formula  space group  system  theory  remark  top optical phonon [cm-1]  measured
MAX-phase Mo2GaC  -  ε_[1-100] = +1%, uniaxial  DFT-HSE06  without LO-TO splitting  637  -
lanthanum sesquioxide  No. 167  -  DFT-PBEsol  without LO-TO splitting  509  La2O3 (P-3m1): highest zone-centre phonon = 408 cm⁻¹ (single crystal, Raman spectroscopy)
BeZnS2  I-42d  -  DFT-r2SCAN  without LO-TO splitting  557  -
Cu2PbGeCl6  No. 148  -  MACE-MPA-0 (machine-learned potential)  without LO-TO splitting  237  -